DFT results

DFT-r2SCAN run on Ta4Os2NiPdSn4 in I-4, (001)-plane biaxial strain: -1.5% finished: ΔE vs. the undeformed cell = 7.641 meV per atom, avg. in-plane stress (+ = tension) = -4.272 GPa
optB86b-vdW run on InSeO3H in P-1 (remark: doubtful: it includes the strain energy of another functional's geometry) finished: formation enthalpy = -0.86 eV per atom
DFT-HSE06 run on BaSrLaTaO6 in Cm finished: conduction-band effective mass = 0.80 m_0
MACE-MPA-0 (machine-learned potential) run on YTaN2O in P2_1/c finished: formation enthalpy = -2.03 eV per atom
DFT-HSE06 run on LaBiFe2O6 in Pmn2_1 finished: calculated energy band gap = 2.01 eV [experiment: LaBiFe2O6 (orthorhombic perovskite, Pnma): band gap = 2.17 eV (ceramic, UV-Vis-NIR diffuse reflectance)]
HSEsol run on AgCuCdSiTe4 in I-4, (001)-plane biaxial strain: +1.6% finished: calculated minimum direct band gap = 0.978 eV
BEEF-vdW run on Ca3Mg6Sb2PAs3 in P31m finished: atomic volume = 25.4 Å³/atom
DFT-PBEsol run on Hf4MnCu in P4/mmm, +1% uniaxial deformation along [100] finished: cell parameter along the c axis = 10.63 Å, mass per unit volume = 12.97 g cm⁻³, mean distance to the closest neighbouring atom = 2.763 Å, shortest Cu nearest-neighbour distance = 2.814 Å, longest Cu–X distance (X = first-shell neighbor) = 3.185 Å, strain averaged over the two transverse directions = -0.314 %
WC run on Pd2Pt2Al in I4/mmm, on the lattice of Pd2Au2Al finished: calculated energy band gap = 0.00 eV
DFT-HSE06 run on Au5Ga3 in P4/mmm, lattice fixed to that of Au5Al3 finished: electronic DOS in a window of about ±0.2 eV centered on the Fermi energy = 0.241 states/eV per atom
DFT-HSE06 run on IrSn in R-3m finished: formation enthalpy = -0.03 eV per atom
DFT-PBEsol run on LuAu3As2 in C2/m, at 2.5 GPa finished: atomic volume = 19.1 Å³/atom